Calculated properties

crystal & space group & system & method & remark & calculated band gap [eV] & experimental value \\
\hline
Cd4BeTe5 & I-4, No. 82 & - & HSE & - & 1.95 & - \\
LiMnFeO4 & Imma, No. 74 & - & r2SCAN+U & - & 1.21 & - \\
K2Ag2GeS4 & Fddd, No. 70 & - & HSE & - & 2.80 & - \\
Pb2AuI7 & P-1, No. 2 & - & HSE & - & 1.42 & - \\
ZrSe3 & P2_1/m, No. 11 & - & QSGW & - & 0.96 & optical gap 1.2 eV (ZrSe3 type, optical absorption) \\
PbGe(BO3)2 & R-3, No. 148 & - & HSE & - & 5.41 & - \\
Ti(CO3)2 & P21/c & - & DD-r2SCANH & - & 4.51 & - \\
ordered Mg0.8Zn0.2Se & P2_1, No. 4 & - & G0W0 with spin-orbit coupling & - & 4.08 & - \\
zircon-type SmAsO4 & - & - & HSE & 4f levels left out & 6.09 & - \\
La17Sc6CrO36 & P1 & - & r²SCAN & - & 2.14 & - \\
ordered CdTe0.75S0.25 & Pmm2, No. 25 & - & HSE06+D3 & - & 1.43 & - \\
V2SiO5 & I4_1/amd, No. 141 & - & r2SCANh & - & 2.16 & - \\
Lu3AlO6 & R-3, No. 148 & - & HSE & - & 6.08 & - \\
PdRh2Se4 & Fd-3m, No. 227 & - & HSE & - & 0.00 & - \\
YMoO3 & R-3, No. 148 & - & r2SCAN+U & - & 3.61 & - \\
Zn2OS & I-42d, No. 122 & - & HSE & - & 2.59 & ZnO0.5S0.5 (alloy): band gap 2.6 eV (films by pulsed laser deposition and ALD) \\
CdC2Se2O6F6 & R-3, No. 148 & - & HSE06+D3 & - & 5.47 & - \\
Ge3P4 & P-43m & - & HSE & - & 0.77 & - \\
SrAs2O6 & P-31m, No. 162 & - & HSE & - & 5.72 & - \\
Ca4BiBr5 & Cmmm, No. 65 & - & HSE & - & 2.34 & - \\
CsPbBr2Cl & Cmcm, No. 63 & - & HSEsol & - & 3.71 & CsPbBr2Cl (phase not stated): band gap 2.57 eV (polycrystal) \\
barite-type BaCrO4 & - & - & TASK & - & 3.51 & band gap 2.63 eV (powder, UV-visible diffuse reflectance) \\
Sr24Hf3ZrO32 & Pm-3m, No. 221 & - & G0W0 with spin-orbit coupling & - & 5.80 & - \\
P4N3Cl11 & R3, No. 146 & - & HSE & - & 4.30 & - \\
geikielite (MgTiO3) & R-3 & - & DD-r2SCANH & - & 6.19 & band gap 3.7 eV (298 K) \\
Ni2HfSb & P6_3/mmc, No. 194 & - & r²SCAN & - & 0.00 & - \\
calcite-type InBO3 & - & - & HSE & - & 4.70 & band gap 5.3 eV (calcite type, powder) \\
CaNi3 & P63/mmc & - & r²SCAN & - & 0.00 & CaNi3 (R-3m): band gap 0 eV (a metal, no gap) \\
YTa3N6 & P2_1/m, No. 11 & start: r²SCAN & GW (G0W0 from r2SCAN) & - & 0.88 & - \\
Cs2SiSe4 & C2/m, No. 12 & - & HSE & - & 2.88 & - \\
MnTe8S6O29(SO3) & P1, No. 1 & - & HSE & - & 2.03 & - \\
Bi2Se3 & C2/m & - & HSE06 with spin-orbit coupling & - & 0.57 & Bi2Se3 (tetradymite, R-3m): band gap 0.27 eV (298 K) \\